First-principles data

r²SCAN run on ZnTe finished: volume = 28.6 Å3/atom [experiment: volume 28.22 Å³/atom (diffraction)]